formula & symmetry & system & functional & result & observed \\
\hline
double perovskite Sr$_{2}$CuWO$_{6}$ & - & under biaxial strain of -1.5% in the (100) plane & CHGNet 0.3.0 (machine-learned potential) & strain energy E$_{s}$ 2.979 meV atom⁻¹; ⟨σ$_{∥}$⟩ (tension positive) -2.566 GPa & - \\
Sb$_{2}$Se$_{2}$Te & R-3m & ε = +2% along [0001], all other strain components zero & r²SCAN+D3(BJ) & strain energy E$_{s}$ 1.197 meV atom⁻¹; axial stress under uniaxial loading (tensile positive) 0.631 GPa & - \\
BaCuGa$_{3}$ & I4mm & under biaxial strain of +0.8% in the (001) plane & PET-OMat-S (machine-learned potential) & mean atomic volume 22.2 Å³ per atom & - \\
Fe2AlB2 & Cmmm & +2.4% uniaxial strain along [100] & PBEsol & mean atomic volume 9.0 Å³ per atom & unstrained Fe2AlB2 (Cmmm): volume = 9.28 Å³/atom (diffraction) \\